Simulation summary

CoSrF6 (space group R-3m, no. 166); HISS (remark: doubtful: the run may have ended in a false, metastable or unconverged electronic or spin state); net spin moment 0.4 μ_B/atom
FeNi (space group P4/mmm), on the lattice of FePt; GGA-PBEsol; net spin moment 1.8 μ_B/atom [expt.: unstrained Fe0.5Ni0.5 (alloy, Fm-3m): saturation moment per atom 1.69 μB (experimental value quoted from Swartzendruber et al.)]
FeNi3 (space group P4/mmm), on the lattice of FePt3; GGA-PBEsol; net spin moment 0.2 μ_B/atom [expt.: unstrained FeNi3 (Cu3Au type, Pm-3m): saturation moment per atom 1.2 μB (ordered, approximate)]
FeCaOTe (space group P21/m, no. 11), (001) in-plane biaxial strain of -2%; PBEsol+SOC; net spin moment 0.0 μ_B/atom
Co6AgRu2Al6 (space group Fmmm); N12; net spin moment 0.5 μ_B/atom
MnIr5V2 (space group Amm2, no. 38), at the lattice parameters of Ta2Ir5Mn; r²SCAN (remark: doubtful); net spin moment 0.3 μ_B/atom
B20 MnSi; v2-sregTM; net spin moment 0.5 μ_B/atom [expt.: saturation moment per atom 0.2 μB (cubic B20, single crystal, SQUID magnetometry)]
OsAs6O12 (space group R-3, no. 148); HSE06+D3(BJ); net spin moment 0.1 μ_B/atom
Ni3Pt2Co2 (space group Cm, no. 8); HSE; net spin moment 1.1 μ_B/atom
Co4IrZr (space group F-43m, no. 216), +1% uniaxial strain parallel to [001]; OFR2; net spin moment 1.0 μ_B/atom
LaCoZn3 (space group Pm-3m), at 15 GPa; SCAN (remark: doubtful); net spin moment 0.1 μ_B/atom
TiCo4Al3 (space group I4/mmm), at 12 GPa; PBEsol+SOC; net spin moment 0.1 μ_B/atom
Fe6Si (space group R-3m, no. 166); r²SCAN; net spin moment 2.0 μ_B/atom
TiFe6Ge4Si2 (space group P6/mmm), -1.5% uniaxial strain along [1-100]; HSEsol; net spin moment 0.0 μ_B/atom
PuB12 (space group Fm-3m, no. 225), +3% uniaxial strain parallel to [001]; r²SCAN; net spin moment 0.3 μ_B/atom
Ga2Pd2U (space group I4/mmm, no. 139); PBEsol+SOC; net spin moment 0.0 μ_B/atom
TaFeSr2O6 (space group P4/mmm, no. 123), (001) in-plane biaxial strain of +3%; GGA-PBEsol; net spin moment 0.4 μ_B/atom
Ni2PdFeMn2 (space group P3m1, no. 156); DFT-LDA; net spin moment 1.9 μ_B/atom
ErRbS2 (space group P63/mmc, no. 194); HISS; net spin moment 0.8 μ_B/atom
FeRe3 (space group P63/mmc, no. 194); optPBE-vdW (remark: doubtful); net spin moment 0.1 μ_B/atom
Ag2V3TiZr6 (space group Cmcm, no. 63); GGA-PBEsol (remark: not the ground state; doubtful: the run may have ended in a false, metastable or unconverged electronic or spin state); net spin moment 0.0 μ_B/atom
Ir2NpSi2 (space group P4/nmm, no. 129), +2.25% uniaxial strain parallel to [001]; r²SCAN (remark: not the ground state); net spin moment 0.7 μ_B/atom
USbBi (space group P4/nmm), +1.2% biaxial strain in the (001) plane; r²SCAN (remark: doubtful: the cell isn't fully relaxed); net spin moment 0.0 μ_B/atom
Fe5PtCo (space group R3m, no. 160); GGA-PBEsol; net spin moment 2.1 μ_B/atom